crystal  symmetry  system  method  remark  result  experiment
Pb3STe2  I4/mmm  -  DFT-r2SCAN  -  CBM effective mass 0.19 mₑ  -
InAl2BP4  No. 156  -  DFT-r2SCAN  -  calculated minimum direct energy gap 0.383 eV  -
Sr2ZrSnO6 (strontium zirconium tin oxide)  No. 123  -  DFT-r2SCAN  doubtful: it includes the strain energy of another functional's geometry  formation energy per atom -3.06 eV per atom  -
InAl2N3 (indium aluminum nitride)  No. 156  (11-20) surface, d_slab = 9.8 Å  optB86b-vdW  -  calculated minimum direct energy gap 1.098 eV  -
TiSi2O6  No. 5  -  DFT-PBE  -  volume per atom 15.3 Å^3/atom  -
hexagonal LaCl3  -  (0001) surface, d_slab = 8.6 Å  DFT-PBE  -  VBM depth below vacuum 7.06 eV  -
CoAl2O4 (cobalt aluminum oxide)  No. 227  neutral Co_Al, periodic cell with 28 atoms  DFT-HSE06  -  calculated maximum gap around the Fermi energy 3.454 eV; calculated occupied-unoccupied gap 3.454 eV; net magnetic moment of the simulation cell (spin only) 0.000 Bohr magnetons; largest local magnetic moment (spin contribution) 2.678 Bohr magnetons  CoAl2O4 (Fd-3m): band gap = 3.9 eV (powder, nanostructure, diffuse reflectance)
Mg-Pb compound MgPb  No. 166  -  PET-OMat-S (machine-learned potential)  -  formation energy per atom -0.03 eV per atom  -
InGaSeTe  Cm  sheet, 2 layers  optB88-vdW  -  directionally averaged hole effective mass (harmonic mean) 1.685 mₑ  -
romarchite (SnO)  -  biaxially strained by -0.75% in the (001) plane  PBE+D3(BJ)  -  density of states within about 0.4 eV of the Fermi energy 0.046 states/eV per atom  -
ZrSSe  No. 164  -  PBE+D3(BJ)  -  unit cell dimension a 3.588 Å; c-axis length 12.05 Å; crystallographic density D_x 5.001 g/cm^3; mean nearest-neighbour distance 2.611 Å; average layer spacing d_avg 6.025 Å  -
NiSi (nickel silicide)  -  (001)-oriented slab, approximately 8 Å thick  DFT-PBEsol  -  density of states within about 0.2 eV of the Fermi energy 0.430 states/eV per atom  -
Al3GaO6 (aluminum gallium oxide)  No. 146  W_Al (site 3 of 3), site fraction 1/12  vdW-DF-C09  doubtful: it includes the strain energy of another functional's geometry  substitution energy E_sub 6.56 eV  -
BaTa2O6 (barium tantalum oxide)  No. 55  (100) surface, d_slab = 9.1 Å  DFT (LDA)  doubtful: it includes the strain energy of another functional's geometry  surface energy γ 0.99 J m-2  -
Mo3TlSe3  P63/m  In substituting for Tl, 1 in 4  PBE+rVV10L  -  calculated occupied-unoccupied gap 0.000 eV  -
SrCo2As2  I4/mmm  -  DFT-PBEsol  -  volume per atom 17.5 Å^3/atom  -